{"formula": "Ba2NiGe2", "sg": "P21/m", "xc": "DFT-r2SCAN", "modulus of elasticity in shear [GPa]": 14, "Young's modulus E [GPa]": 37}
{"formula": "C3GeMo2Ti2", "sg": "P6_3/mmc, no. 194", "xc": "DFT-r2SCAN", "modulus of elasticity in shear [GPa]": 132, "Young's modulus E [GPa]": 335}
{"formula": "BaFGdO2", "sg": "Imma, no. 74", "xc": "DFT-r2SCAN", "modulus of elasticity in shear [GPa]": 42, "Young's modulus E [GPa]": 110}
{"formula": "Al2CuN4P", "sg": "Pmn2_1, no. 31", "xc": "r2SCAN+rVV10", "modulus of elasticity in shear [GPa]": 118, "Young's modulus E [GPa]": 299}
{"formula": "NaSbTa2", "sg": "P4/nmm, no. 129", "xc": "r2SCAN+rVV10", "modulus of elasticity in shear [GPa]": 25, "Young's modulus E [GPa]": 64}
{"formula": "WRh", "sg": "P4/mmm", "xc": "DFT-r2SCAN", "modulus of elasticity in shear [GPa]": 168, "Young's modulus E [GPa]": 429}
{"formula": "AsCa6GeN2", "sg": "P4_2/mnm, no. 136", "xc": "DFT-r2SCAN", "modulus of elasticity in shear [GPa]": 46, "Young's modulus E [GPa]": 111}
{"formula": "Mg8Ni15RhO24", "sg": "Cmm2", "xc": "r2SCAN+U", "modulus of elasticity in shear [GPa]": 111, "Young's modulus E [GPa]": 280}
{"formula": "Cd31CmPTe23S8", "sg": "Cm, no. 8", "xc": "DFT-r2SCAN", "modulus of elasticity in shear [GPa]": 14, "Young's modulus E [GPa]": 38}
{"formula": "CoPt5ScSn", "sg": "P4/mmm, no. 123", "xc": "DFT-r2SCAN", "modulus of elasticity in shear [GPa]": 86, "Young's modulus E [GPa]": 226}
{"formula": "GaIn3O6", "sg": "Pnma, no. 62", "xc": "DFT-r2SCAN", "modulus of elasticity in shear [GPa]": 68, "Young's modulus E [GPa]": 182}
{"formula": "RbSiF5", "sg": "Cm", "xc": "r2SCAN+rVV10", "modulus of elasticity in shear [GPa]": 4, "Young's modulus E [GPa]": 11}
{"formula": "H6IrPr", "sg": "R-3m, no. 166", "xc": "DFT-r2SCAN", "modulus of elasticity in shear [GPa]": 49, "Young's modulus E [GPa]": 121}
{"formula": "Ag2O11Ta4", "sg": "C2/c, no. 15", "xc": "DFT-r2SCAN", "modulus of elasticity in shear [GPa]": 70, "Young's modulus E [GPa]": 186}
{"formula": "Bi2Ge3Te6", "sg": "R-3m, no. 166", "xc": "r2SCAN+rVV10", "modulus of elasticity in shear [GPa]": 26, "Young's modulus E [GPa]": 63}
{"formula": "La5Sn3", "sg": "P6_3/mcm, no. 193", "xc": "DFT-r2SCAN", "modulus of elasticity in shear [GPa]": 26, "Young's modulus E [GPa]": 67}
{"formula": "AlC3LaN6", "sg": "R3c, no. 161", "xc": "DFT-r2SCAN", "modulus of elasticity in shear [GPa]": 23, "Young's modulus E [GPa]": 61}
{"formula": "AgO6Y3", "sg": "P-1, no. 2", "xc": "DFT-r2SCAN", "modulus of elasticity in shear [GPa]": 68, "Young's modulus E [GPa]": 177}
{"formula": "CoGe2Ni3Si2", "sg": "Pmn2_1, no. 31", "xc": "DFT-r2SCAN", "modulus of elasticity in shear [GPa]": 80, "Young's modulus E [GPa]": 209}
{"formula": "Cu3Li", "sg": "Pmmn, no. 59", "xc": "DFT-r2SCAN", "modulus of elasticity in shear [GPa]": 40, "Young's modulus E [GPa]": 106}
{"formula": "MgN2Ti", "sg": "R-3m, no. 166", "xc": "r2SCAN+rVV10", "modulus of elasticity in shear [GPa]": 174, "Young's modulus E [GPa]": 413}
{"formula": "Al2Fe3Si3", "sg": "P-1, no. 2", "xc": "r2SCAN+rVV10", "modulus of elasticity in shear [GPa]": 135, "Young's modulus E [GPa]": 326, "expt.": "shear modulus = 102 GPa (polycrystal, 98% dense, ultrasonic sound velocities), Young's modulus = 249 GPa (polycrystal, 98% dense, ultrasonic sound velocities)"}
{"formula": "Ba4Fe3O32S8Ti", "sg": "P-1, no. 2", "xc": "r2SCAN+U", "modulus of elasticity in shear [GPa]": 27, "Young's modulus E [GPa]": 66}
{"formula": "In4Pt2Zr5", "sg": "Cmmm, no. 65", "xc": "DFT-r2SCAN", "modulus of elasticity in shear [GPa]": 51, "Young's modulus E [GPa]": 132}